First-principles data

orthorhombic ordered Cd₀.₂Zn₀.₈O (Pca2₁); DFT-r2SCAN; formation enthalpy: -1.54 eV per atom
MgTcCN (R3m); DFT-r2SCAN; formation enthalpy: -0.27 eV per atom
monoclinic Ru₂AuYO₆ (Cm); DFT-r2SCAN; formation enthalpy: -1.65 eV per atom
bcc Co; DFT-r2SCAN; formation enthalpy: -0.01 eV per atom [measured: Co (β, fcc, Fm-3m): formation enthalpy 0.11 kcal/mol (298 K, relative to α hexagonal Co)]
trigonal Co₄Fe₃Ti₂Si₃ (P3̄m1); DFT-r2SCAN; formation enthalpy: -0.51 eV per atom
LiAl(CO3)2·10H2O (P-1); r2SCAN+rVV10; formation enthalpy: -1.32 eV per atom
InGeRuO6 (P-31c); DFT-r2SCAN; formation enthalpy: -1.54 eV per atom
trigonal CuThAsSe (P3̄m1); DFT-r2SCAN; formation enthalpy: -1.19 eV per atom
hexagonal Fe₄S₃ (P6₃); r2SCAN+rVV10; formation enthalpy: -0.38 eV per atom
orthorhombic BiGaO₅C (Cmcm); r2SCAN+rVV10; formation enthalpy: -1.54 eV per atom
trigonal Sn₃SbAs (P3̄m1); r2SCAN+rVV10; formation enthalpy: -0.01 eV per atom
rhombohedral PtAs₂ (R3̄m); r2SCAN+rVV10; formation enthalpy: -0.32 eV per atom [measured: PtAs2 (Pa-3): formation enthalpy -176 kJ/mol (give or take 0.051, at 298 K, from decomposition pressures by torsion effusion)]
rhombohedral ordered Sn₀.₇₅Ge₀.₂₅Te (R3̄m); r2SCAN+rVV10; formation enthalpy: -0.18 eV per atom
trigonal Sn₂AlMn₁₂Nb₃Ti₆ (P3̄m1); DFT-r2SCAN; formation enthalpy: -0.11 eV per atom
triclinic SrInO₄N (P1); DFT-r2SCAN; formation enthalpy: -1.56 eV per atom
trigonal ZrAl₂S₅ (P3̄m1); r2SCAN+rVV10; formation enthalpy: -1.43 eV per atom
PtInS4 (P-3); r2SCAN+rVV10; formation enthalpy: -0.50 eV per atom
triclinic Fe₃Sr₃N₅ (P1̄); DFT-r2SCAN; formation enthalpy: -0.65 eV per atom
cubic Zn₃N₂ (Ia3̄), spin-paired calculation; DFT-r2SCAN; formation enthalpy: -0.03 eV per atom [measured: Zn3N2 (Ia-3): formation enthalpy -5.4 kcal/mol (298.15 K)]
orthorhombic AlNi₂Ba (Cmme); DFT-r2SCAN; formation enthalpy: -0.34 eV per atom
orthorhombic SnRh₂ZnO₆ (Pca2₁); r2SCAN+rVV10; formation enthalpy: -1.37 eV per atom
orthorhombic Rh₄SbTe₃ (Cmcm); DFT-r2SCAN; formation enthalpy: -0.38 eV per atom
RuCu (C2/m); DFT-r2SCAN; formation enthalpy: 0.04 eV per atom
orthorhombic VCr₂Mn₂CuS₈ (Imm2); DFT-r2SCAN; formation enthalpy: -0.95 eV per atom